1. gadolinium silver germanide (Gd₃Ag₄Ge₄) (space group Immm): PBE+U lattice parameter a 4.388 Å, b lattice parameter 7.160 Å, unit-cell edge length c 14.64 Å; vs measured: a = 4.34, b = 7.07, c = 14.49 Å (orthorhombic, single crystal, single-crystal structure determination, on the paper's own axes)
2. lead niobium oxide (PbNb₂O₆) (space group R3), (0001) biaxial strain, ε = +0.5%: DFT-PBE lattice parameter a 10.68 Å, unit-cell edge length c 11.83 Å, theoretical density 6.249 g/cm³, mean nearest-neighbour distance 1.973 Å, smallest first-neighbour distance of oxygen 1.818 Å, first-shell O bond distance (max.) 2.336 Å; vs measured: unstrained PbNb2O6 (phase not stated): density = 6.6 g/cm³ (298 K)
3. nickel germanide (Ni₂Ge) (space group P6₃/mmc), under an applied pressure of 5 GPa: DFT-r2SCAN lattice parameter a 3.953 Å, unit-cell edge length c 4.985 Å, theoretical density 9.358 g/cm³, mean nearest-neighbour distance 2.352 Å, smallest first-neighbour distance of nickel 2.282 Å, first-shell Ni bond distance (max.) 2.600 Å; vs measured: Ni2Ge (B8_1, P63/mmc) at ambient pressure: a = 3.934, c = 5.056 Å
4. Sc2In3AlN6 (space group Cm), -2.4% biaxial strain in the (001) plane: DFT-PBE lattice parameter a 16.32 Å, b lattice parameter 3.141 Å, unit-cell edge length c 5.684 Å, theoretical density 6.541 g/cm³, mean nearest-neighbour distance 2.176 Å, smallest first-neighbour distance of scandium 2.156 Å